Within DFT (PBEsol), ordered LiGaS0.5Se1.5 in C2, No. 5 is found to have a mean atomic volume of 22.1 Å³/atom.

Within r2SCAN meta-GGA, Mn2B in I4/mcm, No. 140 is found to have a mean atomic volume of 8.6 Å³/atom. Experimentally, it has a volume of 9.29 Å³/atom (diffraction).